DFT results

SnSSe [P-3m1, trigonal], neutral native Sn interstitial (Sn_i), 24-atom cell, from the pure elements; PBE+D3(BJ); ΔEf 0.39 eV
(0 1 0) LaAsTe surface [Pnma, orthorhombic], 8.3 Å film; PBEsol; surface energy σ 0.90 J m⁻²
Zn5S3Se2 [C2], (100) surface, 17.3 Å film; LDA; calculated band gap Eg 1.20 eV
rock-salt LiCl, substitutional Se on the Cl site (Se_Cl), 1 in 27; PBE+D3; total spin moment ms of the cell 1 Bohr magnetons; largest local spin magnetic moment μ_spin 0.653 Bohr magnetons
Ge4SeS3, 2D form; optB86b-vdW; conduction band minimum below the vacuum level 3.35 eV
(11-20) RhCo surface [P-6m2, hexagonal], 5.3 Å film; RPBE (remark: doubtful: it includes the strain energy of another functional's geometry); surface energy σ 2.30 J m⁻²
LiBaGaP2 [I-4m2], (100) surface, 6.0 Å film; PBEsol; surface energy σ 1.06 J m⁻²
(1 0 1) InTe surface [I4/mcm, tetragonal], 10.8 Å film; PBE (remark: doubtful: it includes the strain energy of another functional's geometry); surface energy σ 0.32 J m⁻²
(11-20) NiAl3 surface [R-3m, rhombohedral], 4.3 Å film; PBE; D(E) averaged from about 0.2 eV below to about 0.2 eV above EF 0.636 states/eV per atom
Ba2SeS3 [P1]; PET-MAD-S 1.6 (machine-learned potential); transverse elastic wave velocity in the polycrystal 1.799 km/s; Debye temperature ΘD from the average sound velocity 191.6 K
(1 0 0) PtCuAl4 surface [I422, tetragonal], 12.3 Å film; EAM (force field); surface energy σ 1.25 J m⁻²
(0 1 0) Na2CoRuO4 surface [C2/m, monoclinic], 6.1 Å film; PBEsol; E_vac − EF 3.17 eV
ZnSnAsP [Cc, monoclinic], neutral interstitial O atom (O_i), 32-atom cell; optB86b-vdW; calculated largest energy gap near the Fermi level 0.377 eV; calculated HOMO-LUMO energy gap ΔEHL 0.377 eV
BiSbSTe2 [C2/m], sheet, 1 layer; PBE0@PBE; calculated minimum vertical band gap 2.061 eV
InGaB6N4P4 [Cm, monoclinic]; PBE+D3(BJ); D(E) averaged from about 0.4 eV below to about 0.4 eV above EF 0.109 states/eV per atom
PtNiGeSi [Pmc21], (010) surface, 11.8 Å film; LDA; E_vac − EF 4.82 eV
ThCr2Si2-type BaPd2As2 [I4/mmm], (100) surface, 6.7 Å film; LDA; calculated band gap Eg 0.00 eV; vs measured: bulk BaPd2As2 (I4/mmm): band gap 0 eV (a metal, no gap)
HfTaSi2 [R-3m], (11-20) surface, 3.7 Å film; PBEsol; average nearest-neighbour interatomic distance 2.469 Å; vertical distance between the film's topmost and bottommost nuclei 2.415 Å; shortest nearest-neighbor distance 2.443 Å
AlN, Si substituting for Al in a sheet, 1 in 16; HSE06 (remark: doubtful: the k-mesh, or the interpolation on it, may be too coarse); calculated largest energy gap near the Fermi level 3.807 eV; total spin moment ms of the cell 1 Bohr magnetons; largest local spin magnetic moment μ_spin 0.015 Bohr magnetons
α-Zr [P63/mmc], (11-20) surface, 9.6 Å film; PBEsol; calculated band gap Eg 0.00 eV; vs measured: bulk Zr (hexagonal, P63/mmc): band gap 0 eV (a metal, no gap)
(1 1 1) Cu3Au-type NbIr3 surface, 6.8 Å film; PBE; surface energy σ 2.59 J m⁻²
Cs3RbBr2I2 [R-3m, rhombohedral]; PBEsol; calculated minimum vertical band gap 3.807 eV
(1 0 0) TiPdSi2 surface [Pmn21, orthorhombic], 3.9 Å film; LDA; E_vac − EF 4.74 eV
MgCdTe2 [P3m1], neutral Cd-on-Mg antisite, 36-atom cell, from the pure elements; PBEsol; ΔEf 0.90 eV